{"compound": "CoMo3", "space_group": "Immm", "system": "under uniaxial strain of +1% in the [001] direction", "method": "DFT-HSE06", "net magnetic moment μ [μ_B/atom]": 0.60}
{"compound": "TaVPd10", "space_group": "C2/m", "system": "with the lattice vectors of HfTaPd10", "method": "DFT-HSE06", "net magnetic moment μ [μ_B/atom]": 0.17}
{"compound": "HfRuCoZn", "space_group": "F-43m", "system": "on the lattice of HfRuCoAl", "method": "DFT-HSE06", "net magnetic moment μ [μ_B/atom]": 0.23}
{"compound": "FeNi2Ge", "space_group": "Fm-3m", "method": "rSCAN", "net magnetic moment μ [μ_B/atom]": 0.87}
{"compound": "BaTiMnAs2O", "space_group": "Pmmm", "method": "DFT-HSE06", "net magnetic moment μ [μ_B/atom]": 0.78}
{"compound": "Mn3FeAl4", "space_group": "P4/mmm", "system": "(110) in-plane biaxial strain of +3%", "method": "HSE03", "remark": "doubtful: it relaxed to a cell whose proportions differ from the given one's by over 8%", "net magnetic moment μ [μ_B/atom]": 1.68}
{"compound": "EuRhSi", "space_group": "P4/nmm", "method": "optPBE-vdW", "net magnetic moment μ [μ_B/atom]": 2.40}
{"compound": "L21 MnFe2Si", "system": "[110], [001] shear strain component = +1.2%", "measured": "unstrained MnFe2Si (Fm-3m): saturation moment per atom = 0.65 μB (magnetization)", "method": "DFT-PBEsol", "net magnetic moment μ [μ_B/atom]": 0.75}
{"compound": "YCo4Sn", "space_group": "Cmmm", "method": "DFT-r2SCAN", "net magnetic moment μ [μ_B/atom]": 1.16}
{"compound": "LiSrCuF6", "space_group": "P312", "system": "+2.25% uniaxial strain along [1-100]", "method": "DFT-HSE06", "net magnetic moment μ [μ_B/atom]": 0.22}
{"compound": "NiC2N2S2", "space_group": "P-1", "method": "rVV10", "net magnetic moment μ [μ_B/atom]": 0.00}
{"compound": "Ba2MnZn2Sb2O2", "space_group": "I4/mmm", "method": "DFT-HSE06", "net magnetic moment μ [μ_B/atom]": 0.55}
{"compound": "V6PdSb", "space_group": "Pm-3", "method": "DFT-PBEsol", "remark": "doubtful: two programs disagree under PBEsol", "net magnetic moment μ [μ_B/atom]": 0.11}
{"compound": "Na2MoF5", "space_group": "P4/mmm", "method": "DFT-PBEsol", "remark": "not the ground state", "net magnetic moment μ [μ_B/atom]": 0.38}
{"compound": "ZnCrF6", "space_group": "R-3", "system": "under uniaxial strain of +2.4% in the [0001] direction", "method": "DFT-r2SCAN", "net magnetic moment μ [μ_B/atom]": 0.25}
{"compound": "MnCo2Ge", "space_group": "Fm-3m", "system": "(001) in-plane biaxial strain of -4.5%", "measured": "unstrained MnCo2Ge (Fm-3m): saturation moment per atom = 1.278 μB (saturation magnetisation)", "method": "DFT-PBEsol", "net magnetic moment μ [μ_B/atom]": 1.18}
{"compound": "Ti2CuAl3", "space_group": "R-3m", "method": "r2SCAN+D3(BJ)-ATM", "net magnetic moment μ [μ_B/atom]": 0.30}
{"compound": "V2TiReS8", "space_group": "Pmm2", "method": "LAK", "net magnetic moment μ [μ_B/atom]": 0.09}
{"compound": "LiNi7", "space_group": "Fm-3m", "method": "DFT-PBEsol", "net magnetic moment μ [μ_B/atom]": 0.47}
{"compound": "ilmenite nickel titanium trioxide", "system": "under uniaxial strain of -1.5% in the [0001] direction", "measured": "unstrained NiTiO3 (R-3): saturation moment per atom = 0.446 μB (in a saturating field, 1.5 K, pulsed-field magnetisation)", "method": "rVV10+U+SOC", "remark": "not the ground state", "net magnetic moment μ [μ_B/atom]": 0.40}
{"compound": "CrNi5", "space_group": "Cmmm", "method": "DFT-HSE06", "net magnetic moment μ [μ_B/atom]": 1.31}
{"compound": "NiPbF6", "space_group": "R-3", "method": "DFT-PBEsol", "net magnetic moment μ [μ_B/atom]": 0.25}
{"compound": "HfZr2VN4", "space_group": "P2/m", "method": "DFT-r2SCAN", "net magnetic moment μ [μ_B/atom]": 0.22}
{"compound": "Heusler FeCo2Ge", "system": "under uniaxial strain of +1.6% in the [111] direction", "measured": "unstrained FeCo2Ge (Fm-3m): net moment = 1.44 μB/atom", "method": "MS0", "net magnetic moment μ [μ_B/atom]": 1.50}